DFT results

| Crystal | Space group | Case | experiment | Theory | Remark | Result |
|---|---|---|---|---|---|---|
| MnFeCo3Ni3 | P-4m2 | -2% biaxial strain in the (001) plane | - | SevenNet-l3i5 (machine-learned potential) | - | E_strain 6.190 meV/atom; mean in-plane stress σ∥ (positive = tensile) -4.640 GPa |
| rhombohedral WSTe | R3m | - | - | optB88-vdW | - | volume 22 Å³ per atom |
| monoclinic CoAuNi2Si4 | Pm | under biaxial strain of -2% in the (001) plane | - | PBEsol | - | volume 13 Å³ per atom |
| orthorhombic TiSe | Pnma | +2.4% [100] uniaxial strain, lateral dimensions fixed | - | PBEsol | - | DOS within ~0.2 eV of EF 0.533 states/eV per atom; E_strain 4.904 meV/atom; axial stress under uniaxial loading (tensile positive) 4.140 GPa |
| 2H-CuInO2 | P63/mmc | under biaxial strain of -2% in the (0001) plane | - | PBEsol | - | E_strain 7.370 meV/atom; mean in-plane stress σ∥ (positive = tensile) -4.002 GPa |
| Pb2SiN2Cl2 | C2/m | at 2 GPa | - | PBEsol | doubtful: it relaxed to a cell whose proportions differ from the given one's by over 8% | volume 19 Å³ per atom |
| rhombohedral Li2TaNbO6 | R3 | under biaxial strain of +2% in the (0001) plane | - | PBEsol | - | cell length a 5.241 Å; lattice parameter c 13.64 Å; calculated density 5.894 g/cc; mean NN distance 1.949 Å; minimum first-shell distance around Li 2.099 Å; maximum distance from Li to its first-shell neighbors 2.302 Å |
| wurtzite MgO | P63mc | - | MgO (Fm-3m): transverse speed of sound 6.041 km/s; MgO (cubic, Fm-3m): Debye temperature 950 K (single crystal); MgO (rock salt, Fm-3m): Poisson's ratio 0.18 (293 K), longitudinal speed of sound 9.707 km/s (300 K, Hill average of single-crystal elastic constants, ultrasonic pulse) | MACE-MPA-0 (machine-learned potential) | - | elastic stiffness constant C44 55.74 GPa; ν (Hill average) 0.318; polycrystalline longitudinal elastic wave velocity vl 8.222 km s⁻¹; transverse acoustic velocity vT in polycrystalline form 4.249 km s⁻¹; ΘD (elastic) 616.8 K |
| trigonal HfPtS4 | P3m1 | - | - | rev-vdW-DF2 | - | bulk modulus B 42 GPa |
| monoclinic In3PAsSb | Cm | - | - | PBE | - | ΔHf -0.2 eV/atom |
| orthorhombic Ge2ZrSiO6 | Amm2 | - | - | PBEsol | - | harmonic mean of the directional hole effective masses 0.847 mₑ |
| trigonal AlBN2 | P3m1 | - | - | PBE | - | volume 8 Å³ per atom |
| monoclinic CaTlGaN2 | Cm | - | - | PBEsol | - | harmonic mean of the directional hole effective masses 0.428 mₑ |
| zincblende ScN | - | - | ScN (Fm-3m): highest zone-centre phonon 340.7 cm⁻¹ (film, spectroscopic ellipsometry) | PET-MAD-S 1.6+D3(BJ) (machine-learned potential) | without LO-TO splitting | highest optical phonon frequency at Γ 505 cm^-1 |
| hexagonal Ta5Si3 | P63/mcm | +2% biaxial strain in the (0001) plane, other dimensions held | - | r2SCAN+rVV10 | - | DOS within ~0.4 eV of EF 0.612 states/eV per atom |
| trigonal Ru2RhPt | P3m1 | uniaxial strain ∥ [1-100]: -3.6% | - | PBEsol | - | volume 14 Å³ per atom |
| tetragonal BaPbZr2O6 | P4/mmm | - | - | HSE06@PBE | - | calculated band-gap energy 4.7 eV |
| trigonal Pb3S2Se | P-3m1 | uniaxial strain ∥ [11-20]: +1.5% | - | PBEsol | - | E_strain 1.063 meV/atom; axial stress under uniaxial loading (tensile positive) 0.893 GPa |
| tetragonal In3GaSe4 | I422 | under biaxial strain of -2.4% in the (110) plane | - | PET-MAD-S 1.6 (machine-learned potential) | - | E_strain 5.920 meV/atom; mean in-plane stress σ∥ (positive = tensile) -1.516 GPa |
| hexagonal ReO3 | P6322 | - | - | PBEsol | - | DOS within ~0.2 eV of EF 0.215 states/eV per atom |
| tetragonal Mg2ZnO3 | I4/mmm | - | - | GLLB-SC | - | harmonic mean of the directional hole effective masses 0.923 mₑ |
| SiS2-type BeCl2 | - | - | - | LDA (VWN) | - | calculated min. direct gap 6.410 eV |
| HfZrN2 | C2/m | - | - | PET-OMat-S (machine-learned potential) | - | minimum optical phonon frequency ω_min at the Γ point (imaginary modes negative) 125.2 cm^-1 |
| FePtPdNi | P2/m | - | - | r2SCAN+rVV10 | - | DOS within ~0.2 eV of EF 0.810 states/eV per atom; Fermi-surface average of vF 3.521 10⁵ m/s; spin polarization near EF -62.55 %; maximum local spin moment 3.305 μB |